Simulation summary

Formula  Space group  Case  Method  Remark  Result  experiment
SrAg2SiS3Se  P1  -  optPBE-vdW  -  formation energy -0.9 eV atom⁻¹  -
CsIrS2  R3m  -  DFT (PBEsol)  -  bulk elastic modulus 78 GPa  -
SnGe3Te4  Pm-3m  -  MACE-MPA-0 (machine-learned potential)  -  highest Gamma-point phonon wavenumber of the calculated cell 116.5 cm⁻¹  -
Ti3Cu4  I4/mmm  -2% biaxial strain in the (001) plane  r2SCAN meta-GGA  -  lowest Γ-point phonon frequency excluding acoustic modes (imaginary reported as negative) 118.8 cm⁻¹  -
TiPtCu2  P4/mmm  -  DFT (PBEsol)  -  bulk elastic modulus 185 GPa  -
Fr2BaSrF6  Fm-3m  biaxially strained by -1% in the (111) plane  PET-MAD-S 1.6 (machine-learned potential)  -  lowest Γ-point phonon frequency excluding acoustic modes (imaginary reported as negative) -41.73 cm⁻¹  -
AlSn3Cu2  Fmm2  uniaxial strain ε = -1.2% along [010]  MACE-MPA-0 (machine-learned potential)  -  strain energy 0.454 meV per atom; stress along the uniaxial loading direction (positive for tension) -0.609 GPa  -
C54 RuAl2  -  uniaxial strain ε = +0.75% along [010]  HSE06 hybrid DFT  -  V/N 14 Å^3/atom  -
CsNaMg2As2  P4mm  -  DFT-LDA  -  harmonic mean of the directional hole effective masses 0.545 m0; G_H 12.01 GPa; VRH Young's modulus 30.91 GPa; C11 68.18 GPa; C12 5.14 GPa  -
InGa4P5  I-4m2  lattice parameters set to InGa4As5 values  r2SCAN meta-GGA  without LO-TO splitting  highest Γ-point phonon frequency 338 cm⁻¹  -
TeSe5  C2  -  HSE06 hybrid DFT  doubtful: the result may owe much to the strain of another method's geometry  computed band gap 0.9 eV  -
Rh2PdGa  I4/mmm  -  r2SCAN meta-GGA  -  formation energy -0.3 eV atom⁻¹  -
NiCu2  I4/mmm  lattice parameters set to NiAu2 values  LDA (VWN)  doubtful: the average over energy may be far from the value at the Fermi level itself, and can even change the other way  density of states within about 0.2 eV of the Fermi energy 0.987 states/eV per atom; avg. Fermi velocity v_F 2.865 10⁵ m/s  -
ZrNH  F-43m  -  rev-vdW-DF2  -  lowest Γ-point phonon frequency excluding acoustic modes (imaginary reported as negative) 338.0 cm⁻¹  -
C40 VSi2  P6222  -  rSCAN  -  computed band gap 0.0 eV  band gap 0 eV (a metal, no gap)
TiTe2S  P2_1/m  -  r2SCAN+D3(BJ)  -  V/N 24 Å^3/atom  -
LuCoPO  P4/nmm  +1.5% biaxial strain in the (001) plane  LDA (VWN)  -  total magnetic moment per atom 0.1 Bohr magnetons per atom  -
Y2ScSi6  P6/mmm  -  DFT (PBEsol)  without LO-TO splitting  highest Γ-point phonon frequency 469 cm⁻¹  -
LiVOsGe  F-43m  -  PET-MAD-S 1.6 (machine-learned potential)  -  G_H 71.34 GPa; VRH Young's modulus 188.6 GPa; C11 231.1 GPa; C12 148.8 GPa; C44 103.1 GPa; Poisson's ratio ν_H in the Hill approximation 0.322  -
MgHgI2  P6_3/mmc  -  r2SCAN meta-GGA  -  formation energy -1.0 eV atom⁻¹  -
LiO  C2/m  -  DFT (PBEsol)  -  computed band gap 2.6 eV  LiO (P63/mmc): optical gap 3.0 eV (powder, 295 K, UV/Vis diffuse reflectance)
NiCu3  Pmmm  -  DFT-LDA  -  formation energy 0.0 eV atom⁻¹  -
LiIn2SbTe2  I-4m2  +1.5% biaxial strain in the (110) plane  r2SCAN meta-GGA  -  V/N 34 Å^3/atom  -
YCd2AsO6  R3  -  r2SCAN+D3(BJ)  -  V/N 12 Å^3/atom  -
CdZn2Te3  Cc  biaxially strained by +0.75% in the (001) plane  r2SCAN meta-GGA  -  computed band gap 1.4 eV  -
K2YBiS4  P2/m  uniaxial strain ε = +2.25% along [100]  r2SCAN meta-GGA  -  lowest Γ-point phonon frequency excluding acoustic modes (imaginary reported as negative) 52.97 cm⁻¹  -
Sc3Pt2Zn  P4/mmm  -  MACE-MPA-0 (machine-learned potential)  -  V/N 18 Å^3/atom  -
InGaAlP3  P3m1  -  DFT (PBEsol)  -  V/N 22 Å^3/atom  -
rhombohedral V2O3  -  -  HSE06 hybrid DFT  doubtful  computed band gap 1.1 eV  V2O3 (monoclinic, antiferromagnetic insulator, C2/c): band gap 0.75 eV (single crystal, optical conductivity)
Sr2CdSb2  Cmc21  -1% uniaxial strain along [001]  AM05  -  strain energy 0.294 meV per atom; stress along the uniaxial loading direction (positive for tension) -0.217 GPa  -
Cu2CrS4  P-42m  biaxially strained by -2% in the (001) plane  r2SCAN+rVV10  -  strain energy 6.873 meV per atom; mean in-plane normal stress in the tension-positive convention -2.862 GPa  -
Ba6Cu2AuBi3  Immm  -  DFT (PBEsol)  without LO-TO splitting  highest Γ-point phonon frequency 101 cm⁻¹  -